formula; symmetry; case; expt.; theory; remark; result
AlGaInP3 (11-20); P3m1; d_slab = 7.9 Å; -; PBE; -; EA 4.10 eV
Sr3Ba; Fm-3m; -; -; PET-OMAD-S (machine-learned potential); -; "G_Hill 6.31 GPa; modulus of elasticity (Hill average) 15.74 GPa; ΔE_mix vs. Im-3m Ba and Im-3m Sr 0.795 meV/atom; ν_VRH 0.247"
MoS2; -; Fe substituting for Mo in a sheet, 25% Fe; -; PW91; -; "net spin magnetic moment per cell 2 μ_B; largest atomic spin magnetic moment 1.817 μ_B"
Mo2W2Se6TeS; P3m1; -; -; PET-OMAD-S+D3(BJ) (machine-learned potential); -; cell volume per atom 18.9 Å3/atom
SnSiGe2S8; C2; -; -; PBEsol; -; cell volume per atom 23.5 Å3/atom
PtPd2NiSi4; P4mm; Sb substituting for Si (next to 4 Ni, 1 Pd, 1 Pt and 4 Si), under -2.4% of biaxial strain in the (001) plane, 25% Sb; -; PBE; doubtful: it relaxed to a cell whose proportions differ from the given one's by over 8%; density of electronic states g(E) within roughly 0.4 eV on either side of the Fermi level 0.450 states/eV per atom
Fe4CoMnO8; F-43m; -; -; MACE-MPA-0 (machine-learned potential); -; cell volume per atom 11.6 Å3/atom
Sn2AsBr; Pmn2_1; -; -; rev-vdW-DF2; without LO-TO splitting; highest-frequency Γ mode without LO–TO splitting 209 cm-1
Ti3CN2 (1 0 0); C2/m; d_slab = 13.5 Å; -; LDA; -; density of electronic states g(E) within roughly 0.2 eV on either side of the Fermi level 0.356 states/eV per atom
beta-Ni2ThP2; -; -; a = 4.085, c = 9.08 Å (Guinier X-ray powder diffraction); r2SCAN; -; "cell parameter a 4.107 Å; cell length c 8.957 Å; density ρ 9.044 g cm⁻³; average nearest-neighbor distance 2.454 Å; shortest interatomic distance 2.278 Å"
In3Al3P5As; P1; -; -; r2SCAN; doubtful: it includes the strain energy of another functional's geometry; formation energy -0.53 eV per atom
Sb2TeSe2; -; sheet; -; PBE+D3; doubtful: the cell and its end members may not have kept one structure; mixing enthalpy ΔH_mix with respect to Sb2Se3 and Sb2Te3 in the same 2D structure -0.703 meV/atom
Cr2MnS4; Fd-3m; neutral v_Cr center, supercell of 28 atoms; -; PBEsol; doubtful: the moment doesn't fit the electron count, so bands are partly filled on this k-mesh; "net spin magnetic moment per cell 2.158 μ_B; largest atomic spin magnetic moment 3.713 μ_B"
Al3In3SbP5; Cm; -; -; PET-OMat-S+D3(BJ) (machine-learned potential); -; formation energy -0.30 eV per atom
NbVO5; P1; -; -; PBEsol+U; -; cell volume per atom 13.0 Å3/atom
paraelectric CsH2PO4; -; neutral v_H center (1-fold site), vs. pure elements, 32 atoms/cell; -; PBEsol; -; ΔE_f 3.15 eV